| Formula | Symmetry | Case | Theory | Remark | Result | observed |
|---|---|---|---|---|---|---|
| lithium phosphide Li2P3 | C2/m | at 6 GPa | PBE+D3(BJ) | - | longest Li bond length in the first coordination shell 2.461 Å; relative volume change -10.36 % | - |
| barium pernitride (BaN2) | C2/c | -1.2% uniaxial strain along [100] | PET-OMat-S (machine-learned potential) | - | strain energy 0.233 meV per atom; uniaxial stress (tension positive) -0.335 GPa | - |
| graphite (carbon) | P6_3/mmc | +3% biaxial strain in the (0001) plane | rVV10 | doubtful | lowest optical phonon frequency at Γ (imaginary shown as negative) 35.20 cm-1 | - |
| YPb2TaO6 | Amm2 | - | PET-OMAD-S (machine-learned potential) | - | lowest optical phonon frequency at Γ (imaginary shown as negative) 43.87 cm-1 | - |
| sodium calcium nickel arsenide Na3Ca3NiAs4 | P6_3mc | - | PBE | - | formation energy from the elements -0.7 eV per atom | - |
| Sb2TaNbS8 | - | two-dimensional structure, -1% biaxial strain in its plane | PBE | - | average nearest-neighbor distance 2.494 Å; z_max − z_min of the atomic positions 2.930 Å; distance from tantalum to the closest atom in its first coordination shell 2.442 Å; longest Ta bond length in the first coordination shell 2.493 Å | - |
| niobium molybdenum oxide NbMoO5 | Amm2 | - | rev-vdW-DF2 | - | net magnetic moment μ 0.1 Bohr magnetons per atom | - |
| Ca-Ag-Ga compound Ca2Ag3Ga3 | Pm | +3% biaxial strain in the (010) plane, other dimensions held | PBEsol | - | calculated band gap E_g 0.0 eV | - |
| BaSrMnWO6 | F-43m | at 16 GPa | r²SCAN | - | net magnetic moment μ 0.1 Bohr magnetons per atom | - |
| B2NP | R3m | - | LDA | - | shear modulus (VRH average) 199.9 GPa; Hill-averaged Young's modulus 464.3 GPa; elastic stiffness constant C11 469.2 GPa; elastic stiffness constant C12 94.67 GPa; elastic stiffness constant C13 77.53 GPa | - |
| In4SbAs3 | P-43m | - | PBE | - | average volume per atom 32 A^3/atom | - |
| TaGeSi | I4mm | -2% uniaxial strain along [110] | PBE | - | average volume per atom 15 A^3/atom | - |
| Rh2O3(II)-type indium oxide | - | +1.5% biaxial strain in the (001) plane | r²SCAN | - | cell length a 8.111 Å; cell length b 5.610 Å; unit-cell edge length c 5.548 Å; density 7.305 g/cc; average nearest-neighbor distance 2.153 Å; distance from indium to the closest atom in its first coordination shell 2.139 Å | In2O3 (Pbcn): a = 7.929, b = 5.482, c = 5.59 Å (powder, on the paper's own axes); unstrained In2O3 (Ia-3): density = 7.12 g/cm³ (bulk) |
| lead iodide (PbI2) | - | two-dimensional structure | PBEsol | - | ionization potential (IP) 6.3 eV | - |
| TaNbO5 | Pmm2 | +1.8% shear strain between [010] and [100] | PBEsol | - | average nearest-neighbor distance 1.885 Å; distance from tantalum to the closest atom in its first coordination shell 1.867 Å; longest Ta bond length in the first coordination shell 2.188 Å | - |
| MnCr2S4 | C2/m | - | revTPSS | - | net magnetic moment μ 0.1 Bohr magnetons per atom | MnCr2S4 (Fd-3m): net moment = 0.176 μB/atom (roughly, in a non-collinear structure of the Yafet–Kittel type, at 1.8 K, by SQUID magnetometry, on a single crystal) |